compound & symmetry & case & lab value & theory & remark & result \\
\hline
In₄TeSeS₂ & P3m1 & neutral vacant Se site (Va_Se), calculated in a cell of 32 atoms & - & r2SCAN+rVV10 & - & calculated widest band gap in the vicinity of the Fermi level 0.277 eV; calculated highest occupied to lowest unoccupied eigenvalue gap 0.277 eV \\
Al₄GaN₅ & R3m & O dopant on a N site (O_N) (site 2 of 5), 5% O doping & - & GGA-PBE & - & calculated widest band gap in the vicinity of the Fermi level 2.585 eV; calculated highest occupied to lowest unoccupied eigenvalue gap 0.000 eV \\
Sn₄MgGeO₆ & Pmm2 & F dopant on an O site (F_O) (next to 2 Mg), 1 in every 12 substituted & - & rVV10 & - & calculated widest band gap in the vicinity of the Fermi level 0.510 eV; calculated highest occupied to lowest unoccupied eigenvalue gap 0.000 eV \\
WMoSSe3 & P3m1 & - & - & HSE06@PBE & - & calculated widest band gap in the vicinity of the Fermi level 1.306 eV; calculated highest occupied to lowest unoccupied eigenvalue gap 1.306 eV \\
2H-molybdenum disulfide & - & neutral native S interstitial (Sᵢ), calculated in a cell of 24 atoms & - & LDA & - & calculated widest band gap in the vicinity of the Fermi level 0.405 eV; calculated highest occupied to lowest unoccupied eigenvalue gap 0.405 eV \\
Zn₆STe₅ & Cm & - & - & PBEsol+D3(BJ) & - & calculated widest band gap in the vicinity of the Fermi level 0.930 eV; calculated highest occupied to lowest unoccupied eigenvalue gap 0.930 eV \\
Ge₂SiN₄ & I-42d & - & - & LDA & - & calculated widest band gap in the vicinity of the Fermi level 2.671 eV; calculated highest occupied to lowest unoccupied eigenvalue gap 2.671 eV \\
h-scandium nitride & - & O dopant on a N site (O_N), 1 in every 16 substituted & undoped ScN (Fm-3m): band gap 0.9 eV & GGA-PBE & - & calculated widest band gap in the vicinity of the Fermi level 0.644 eV; calculated highest occupied to lowest unoccupied eigenvalue gap 0.000 eV \\
γ-gallium selenide & R3m & neutral Ga antisite on the Se site (Ga_Se) (site 2 of 2), calculated in a cell of 28 atoms & undoped GaSe (R3m): band gap 2.01 eV (295 K, photoluminescence peak) & PBE+D3(BJ) & - & calculated widest band gap in the vicinity of the Fermi level 0.534 eV; calculated highest occupied to lowest unoccupied eigenvalue gap 0.000 eV \\
yttrium niobate & P2/c & neutral H in an interstitial position (Hᵢ), calculated in a cell of 24 atoms & undoped YNbO4 (monoclinic fergusonite, C2/c): band gap 4.55 eV (powder, UV-vis diffuse reflectance) & GGA-PBE & - & calculated widest band gap in the vicinity of the Fermi level 3.223 eV; calculated highest occupied to lowest unoccupied eigenvalue gap 0.024 eV \\
W2Mo2S7Te & P3m1 & neutral Mo vacancy (site 1 of 2), 36-atom cell & - & GFN1-xTB (tight binding) & doubtful: it relaxed to a cell whose proportions differ from the given one's by over 8% & calculated widest band gap in the vicinity of the Fermi level 0.373 eV; calculated highest occupied to lowest unoccupied eigenvalue gap 0.373 eV \\
LaCuOSe & P4/nmm & neutral Cu interstitial, 32-atom cell & undoped LaCuOSe (P4/nmm): band gap 2.8 eV (direct) & GGA-PBE & - & calculated widest band gap in the vicinity of the Fermi level 1.285 eV; calculated highest occupied to lowest unoccupied eigenvalue gap 0.000 eV \\
antimony sulfobromide & Pnma & - & band gap 2.22 eV & HSE06@PBE & - & calculated widest band gap in the vicinity of the Fermi level 2.322 eV; calculated highest occupied to lowest unoccupied eigenvalue gap 2.322 eV \\
rocksalt rubidium bromide & Fm-3m & - & band gap 7.4 eV (rocksalt) & GGA-PBEsol & - & calculated widest band gap in the vicinity of the Fermi level 4.227 eV; calculated highest occupied to lowest unoccupied eigenvalue gap 4.227 eV \\
KFeSe2 & C2 & neutral K vacancy, 32-atom cell & - & r²SCAN & - & calculated widest band gap in the vicinity of the Fermi level 1.003 eV; calculated highest occupied to lowest unoccupied eigenvalue gap 0.000 eV \\
PbSn3O4 & - & sheet & - & HSE06 & - & calculated widest band gap in the vicinity of the Fermi level 3.637 eV; calculated highest occupied to lowest unoccupied eigenvalue gap 3.637 eV \\
Sc3GaAlN5 & Cm & neutral Sc vacancy (site 2 of 3), 30-atom cell & - & GGA-PBEsol & - & calculated widest band gap in the vicinity of the Fermi level 1.323 eV; calculated highest occupied to lowest unoccupied eigenvalue gap 0.000 eV \\
CoLi₂Cl₄ & Cmmm & Sb dopant on a Co site (Sb_Co), 1 in every 4 substituted & - & r²SCAN & - & calculated widest band gap in the vicinity of the Fermi level 0.986 eV; calculated highest occupied to lowest unoccupied eigenvalue gap 0.136 eV \\
In₂Ba₃O₆ & I4/mmm & - & band gap 2.8 eV (tetragonal, powder) & GGA-PBE & - & calculated widest band gap in the vicinity of the Fermi level 0.974 eV; calculated highest occupied to lowest unoccupied eigenvalue gap 0.974 eV \\
SnSSe & - & neutral vacant S site (Va_S) in a sheet, calculated in a cell of 36 atoms & - & HSE06@PBE & - & calculated widest band gap in the vicinity of the Fermi level 0.884 eV; calculated highest occupied to lowest unoccupied eigenvalue gap 0.884 eV \\
Al₄PAs₂Sb & Pmm2 & neutral P antisite on the Sb site (P_Sb), calculated in a cell of 32 atoms & - & HSE06@PBE & - & calculated widest band gap in the vicinity of the Fermi level 1.583 eV; calculated highest occupied to lowest unoccupied eigenvalue gap 1.583 eV \\
CaCu₂O₂ & I4₁/amd & N dopant on an O site (N_O), 12.5% N doping & - & HSE06 & - & calculated widest band gap in the vicinity of the Fermi level 1.341 eV; calculated highest occupied to lowest unoccupied eigenvalue gap 0.746 eV; M_tot per cell 0.999 μB; highest spin moment of any atom 0.200 μB \\
Li4Zn4As3P & P-43m & - & - & mBJ & - & calculated widest band gap in the vicinity of the Fermi level 1.693 eV; calculated highest occupied to lowest unoccupied eigenvalue gap 1.693 eV \\
titanium orthosilicate & Cmmm & - & - & r²SCAN & - & calculated widest band gap in the vicinity of the Fermi level 1.535 eV; calculated highest occupied to lowest unoccupied eigenvalue gap 1.535 eV \\